First-principles data

CaPd6As4 (space group P-6m2, hexagonal) was studied in r2SCAN, where its lattice constant a equals 7.390 Å and its lattice constant c equals 3.933 Å.
Within HSE06, substitutional Te on the As site in Ga6P4AsSb (space group Pm, monoclinic) (1 in 4) is found to have a calculated widest gap near the Fermi level of 1.073 eV and a calculated gap between filled and empty levels of 0.000 eV.
Within HSE06, substitutional Cl on the S site (site 3 of 5) in a sheet of Hf2Zr2S5Te3 (1 in 15) is found to have a work function of 4.9 eV.
Within vdW-DF-C09, MgPdAg6 (space group Fmmm, orthorhombic) is found to have a calculated band gap of 0.0 eV.
Hf2ZrNbN4 (space group P-6m2, hexagonal) was studied in PBEsol, where its density of states within about 0.2 eV of the Fermi level equals 0.357 states/eV per atom, its shear modulus (Hill average) equals 164.6 GPa, its Young's modulus (Hill average) equals 414.6 GPa, its elastic constant C11 equals 533.2 GPa, its elastic constant C12 equals 156.5 GPa and its elastic constant C13 equals 164.7 GPa.
the RbNbCl6(11-20) surface (space group R-3m, rhombohedral) (19.2 Å film) was studied in LDA (remark: doubtful: it includes the strain energy of another functional's geometry), where its surface energy equals 0.1 J/m2.
Substitutional Ag on the Nb site in wolframite indium orthoniobate (1 in 4) was studied in mBEEF (remark: doubtful: it includes the strain energy of another functional's geometry), where its substitution energy equals 12.3 eV.
Substitutional Bi on the Pt site in TiPtTe4 (space group P-3m1, trigonal) (1 in 4) was studied in rev-vdW-DF2, where its density of states within about 0.4 eV of the Fermi level equals 0.534 states/eV per atom.
V2WFe (space group Fm-3m, cubic) was studied in r2SCAN, where its volume equals 13 Å³/atom.
MnPd4 (space group I4/m) was studied in HLE17 (remark: not the ground state), where its density of states within about 0.2 eV of the Fermi level equals 0.587 states/eV per atom, its spin polarisation near the Fermi level equals -19.76 % and its largest spin moment on one atom equals 4.374 μB.
A neutral Sn-on-Zn antisite defect in Zn2SnSi2O8 (space group C2/m, monoclinic) (26-atom cell) was studied in HSE06, where its calculated widest gap near the Fermi level equals 1.865 eV and its calculated gap between filled and empty levels equals 1.865 eV.
Within r²SCAN+D4, InAl2P2As (space group I-4m2, tetragonal) is found to have a volume of 23 Å³/atom.
Within HSE06, the Li4BaBi2(10-11) surface (space group R-3m, rhombohedral) (12.4 Å film) is found to have an electron affinity of 2.1 eV.
Eu2H3Cl (space group P-3m1) was studied in B3LYP, where its largest spin moment on one atom equals 6.813 μB.
Mo2CoRh3Cu2 (space group C222, orthorhombic) was studied in r2SCAN, where its density equals 10.84 g/cm³, its mean distance to the nearest neighbour equals 2.618 Å, its lattice constant a equals 5.401 Å, its lattice constant b equals 7.209 Å, its lattice constant c equals 5.405 Å and its mean distance from Rh to its 12 nearest neighbours equals 2.655 Å.
A neutral Ir-on-Ru antisite defect (site 4 of 5) in RuIr (space group Cm, monoclinic) (30-atom cell) was studied in PBEsol, where its density of states within about 0.4 eV of the Fermi level equals 0.939 states/eV per atom.
In3TiSn2O6 (space group C2/m, monoclinic) was studied in LDA, where its density of states within about 0.4 eV of the Fermi level equals 0.278 states/eV per atom and its largest spin moment on one atom equals 0.538 μB.
Substitutional Cu on the Au site in Sr8RhAu2 (space group C2/m, monoclinic) (1 in 6) was studied in PBEsol, where its density of states within about 0.4 eV of the Fermi level equals 0.692 states/eV per atom.
the Sr3In2As4(010) surface (space group C2/m, monoclinic) (8.7 Å film) was studied in rev-vdW-DF2, where its ionization energy equals 3.8 eV.
the 4H-metallic silver(11-20) surface (7.2 Å film) was studied in HSE03, where its calculated band gap equals 0.0 eV. In the lab, bulk Ag (Fm-3m) shows a band gap of 0 eV (a metal, no gap).
Within MACE-MPA-0 (machine-learned potential), TiTaAl4 (space group Cmcm, orthorhombic) is found to have a formation energy of -0.4 eV/atom.
A film, in (110) orientation, of TiRhAs (about 8 Å thick (on the ordered crystal's own axes), with P for the outermost As) was studied in HSE06, where its ionization energy equals 4.2 eV.
the Sc3Co2Si4(010) surface (space group C2/m, monoclinic) (7.8 Å film) was studied in r2SCAN, where its mean distance to the nearest neighbour equals 2.398 Å, its distance between the film's outermost nuclei equals 6.064 Å and its shortest distance between two atoms equals 2.143 Å.
Within r²SCAN+SOC, ZrAuIn (space group P-62m) is found to have a calculated band gap of 0.0 eV.